{"compound": "MnFe3Pt12", "space_group": "Im-3m", "method": "DFT-PBEsol", "remark": "not the ground state", "ΔEf [eV atom⁻¹]": -0.21}
{"compound": "Ti3Pt3GeSi2", "space_group": "Imm2", "method": "SevenNet-0 (machine-learned potential)", "ΔEf [eV atom⁻¹]": -0.95}
{"compound": "MnFe", "space_group": "Pmma", "method": "mBEEF", "remark": "doubtful: it includes the strain energy of another functional's geometry", "ΔEf [eV atom⁻¹]": 0.47}
{"compound": "Ti2MoCoIr2Si3", "space_group": "Amm2", "method": "MACE-MPA-0 (machine-learned potential)", "ΔEf [eV atom⁻¹]": -0.80}
{"compound": "PdIn", "space_group": "Pm-3m", "method": "MS2", "remark": "doubtful: it includes the strain energy of another functional's geometry", "ΔEf [eV atom⁻¹]": -0.58, "measured": "formation enthalpy -122.8 kJ/mol (powder, 320 K, liquid-tin solution calorimetry)"}
{"compound": "YNi2Sb", "space_group": "P6_3/mmc", "method": "MS0", "ΔEf [eV atom⁻¹]": -0.63}
{"compound": "Pb3Be2S5", "space_group": "C2/m", "method": "DFT-r2SCAN", "ΔEf [eV atom⁻¹]": -0.58}
{"compound": "Cs2LiRuC6N6", "space_group": "Fm-3m", "method": "SevenNet-0 (machine-learned potential)", "ΔEf [eV atom⁻¹]": -0.29}
{"compound": "FePd3Ni2", "space_group": "Cmmm", "method": "SevenNet-0 (machine-learned potential)", "ΔEf [eV atom⁻¹]": -0.01}
{"compound": "RuCoGe2Si2", "space_group": "R-3m", "method": "DFT-HSE06", "remark": "doubtful: it includes the strain energy of another functional's geometry", "ΔEf [eV atom⁻¹]": -0.15}
{"compound": "SrMg4Ge3", "space_group": "P4/mmm", "method": "SCAN+rVV10", "remark": "doubtful: it includes the strain energy of another functional's geometry", "ΔEf [eV atom⁻¹]": -0.44}
{"compound": "BaRh3Cd2", "space_group": "P6/mmm", "method": "DFT-PBEsol", "ΔEf [eV atom⁻¹]": -0.08}
{"compound": "Mo2NbGe2", "space_group": "P4/mbm", "method": "revTPSS", "remark": "doubtful: it includes the strain energy of another functional's geometry", "ΔEf [eV atom⁻¹]": -0.20}
{"compound": "InSnSb", "space_group": "F-43m", "method": "r²SCAN+D3(BJ)", "ΔEf [eV atom⁻¹]": 0.24}
{"compound": "Y5As", "space_group": "R-3m", "method": "DFT-PBEsol", "ΔEf [eV atom⁻¹]": -0.40}
{"compound": "LiHf2N3", "space_group": "P-3m1", "method": "PET-OMAD-S+D3(BJ) (machine-learned potential)", "ΔEf [eV atom⁻¹]": -1.77}
{"compound": "SnPd2SbBi2", "space_group": "Cm", "method": "rev-vdW-DF2", "remark": "doubtful: it includes the strain energy of another functional's geometry", "ΔEf [eV atom⁻¹]": -0.17}
{"compound": "Co2Pt3Ni3", "space_group": "Cm", "method": "DFT-r2SCAN", "ΔEf [eV atom⁻¹]": -0.03}
{"compound": "Pb2SnS3", "space_group": "Amm2", "method": "DFT-r2SCAN", "ΔEf [eV atom⁻¹]": -0.59}
{"compound": "Nb5WC3N3", "space_group": "P3m1", "method": "DFT-PBEsol", "ΔEf [eV atom⁻¹]": -0.77}
{"compound": "RbAg2TlSe2", "space_group": "P-3m1", "method": "DFT-HSE06", "ΔEf [eV atom⁻¹]": -0.56}
{"compound": "NbMn2O6", "space_group": "C2/m", "method": "DFT-HSE06", "remark": "doubtful: it includes the strain energy of another functional's geometry", "ΔEf [eV atom⁻¹]": -1.87}
{"compound": "LaMnAl6", "space_group": "P4/mmm", "system": "spins ferromagnetic", "method": "DFT-PBEsol", "ΔEf [eV atom⁻¹]": -0.21}
{"compound": "Mg2Ni3As", "space_group": "R-3m", "method": "AM05", "remark": "doubtful: it includes the strain energy of another functional's geometry", "ΔEf [eV atom⁻¹]": -0.34}